DFT results

Compound & Symmetry & System & observed & Method & Remark & Result \\
\hline
C5H8O3S2 & P21/c & at 1 GPa & - & rVV10 & - & hole mass (harmonic mean over directions) 3.351 m_e \\
ordered Cd$_{0.5}$Zn$_{0.5}$Se$_{0.75}$Te$_{0.25}$ & #5 & - & - & DFT-PBEsol & - & electron effective mass 0.07 electron masses \\
C$_{10}$H$_{14}$O$_4$Pt & #2 & - & - & mBJ & doubtful & electron effective mass 5.20 electron masses \\
Al2 Cu1 Mn1 Pt2 Ti2 & #115 & - & - & MACE-MPA-0 (machine-learned potential) & without LO-TO splitting & highest zone-center phonon 297 cm⁻¹ \\
Sr2YBiO2Te3 & Cm & -2.4% biaxial strain in the (001) plane & - & DFT (r2SCAN) & - & hole mass (harmonic mean over directions) 0.528 m_e; energy relative to the unstrained cell 8.937 meV/atom; mean in-plane stress, positive in tension -2.155 GPa \\
Ge2 Mg2 O8 Sn1 & #12 & - & - & GW (G0W0@r2SCAN) & - & theoretical smallest direct gap 5.645 eV \\
Co1 Cu2 Mo1 & #123 & - & - & EAM (force field) & without LO-TO splitting & highest zone-center phonon 294 cm⁻¹ \\
Ca1 Ge2 P2 & #166 & (0001)-plane biaxial strain: +1.6% & - & DFT (r2SCAN) & - & density of states within about 0.2 eV of the Fermi level 0.057 states/eV per atom; energy relative to the unstrained cell 4.842 meV/atom; mean in-plane stress, positive in tension 2.418 GPa \\
CmCl$_3$ & #176 & [11-20]–[1-100] shear strain: +3.6% & - & HSE06+BSE & doubtful & binding energy of the lowest direct exciton 1.010 eV; energy of the lowest bright exciton 4.849 eV; refractive index at 589 nm with excitons 2.018 \\
Al5As4Sb & Imm2 & +1.2% biaxial strain in the (001) plane & - & DFT (r2SCAN) & - & theoretical band gap 1.24 eV \\
B2 K1 O6 Sb1 & #148 & - & - & DFT-PBEsol & - & elastic constant C33 56.74 GPa; elastic constant C44 20.12 GPa; Poisson's ratio (Hill average) 0.254; longitudinal speed of sound in a polycrystal 5.486 km/s; transverse speed of sound in a polycrystal 3.152 km/s; elastic Debye temperature 447.5 K \\
Cr1 Fe1 Ru2 Ta2 & #12 & ε_[100] = +4.5%, uniaxial & - & DFT (r2SCAN) & doubtful & density of states within about 0.2 eV of the Fermi level 1.099 states/eV per atom; spin polarisation near the Fermi level -14.67 %; largest spin moment on one atom 2.579 μB; energy relative to the unstrained cell 14.25 meV/atom; uniaxial stress, positive in tension 7.411 GPa \\
Ag1 Al1 In1 Sc1 & #47 & ε_[010] = +1.5%, uniaxial & - & hybrid DFT (HSE06) & - & density of states within about 0.2 eV of the Fermi level 0.408 states/eV per atom; mean Fermi velocity 8.216 10⁵ m/s \\
VS2H & R3m & - & - & PBEsol+DMFT & - & theoretical band gap 0.85 eV \\
Fe6InGe & P4/mmm & on the lattice of Fe6AlGe & - & r2SCAN+rVV10 & - & density of states within about 0.2 eV of the Fermi level 0.422 states/eV per atom; spin polarisation near the Fermi level 5.11 %; largest spin moment on one atom 2.632 μB \\
R-phase BFO & - & [1-100]–[0001] shear strain: +4.5% & BiFeO3 (perovskite): saturation moment per atom 0.01 μB (in a saturating field, 5 K, weak ferromagnetism of canted antiferromagnet, epitaxial film, SQUID magnetometry) & DFT (r2SCAN) & - & magnetic moment 0.00 μB per atom \\
Pt1 S2 Sn1 Te2 & #44 & uniaxial [010] strain of +2%, laterally clamped & - & DFT (r2SCAN) & - & mean distance to the nearest neighbour 2.563 Å; shortest distance from Sn to its first shell of neighbours 2.606 Å; longest distance from Sn to its first shell of neighbours 2.939 Å \\
Ir1 Ni3 Si5 Zr3 & #160 & - & - & DFT-PBEsol & - & volume 16.0 Å³ per atom \\
Cd1 Hg2 O3 & #36 & - & - & SevenNet-l3i5 (machine-learned potential) & without LO-TO splitting & highest zone-center phonon 457 cm⁻¹ \\
RbICl$_2$ (rubidium dichloroiodate) & #194 & - & - & SOGGA11 & doubtful & hole mass (harmonic mean over directions) 3.897 m_e \\
Ir1 Sb2 & #225 & - & Ir1 Sb2 (P21/c): band gap 0.98 eV (polycrystal, from high-temperature transport measurements) & OFR2 & - & theoretical band gap 0.00 eV \\
AgHF2 & P63/mmc & - & - & DFT (r2SCAN) & - & electron effective mass 0.57 electron masses \\
La2CoO4 & Cmce & - & ordered moment 2.9 μB (for Co) & DFT-PBEsol & - & density of states within about 0.4 eV of the Fermi level 0.334 states/eV per atom; spin polarisation near the Fermi level -59.35 %; largest spin moment on one atom 1.394 μB \\
Mn2PdNiSb2 & R3m & - & - & MACE-MPA-0 (machine-learned potential) & - & formation energy -0.25 eV per atom \\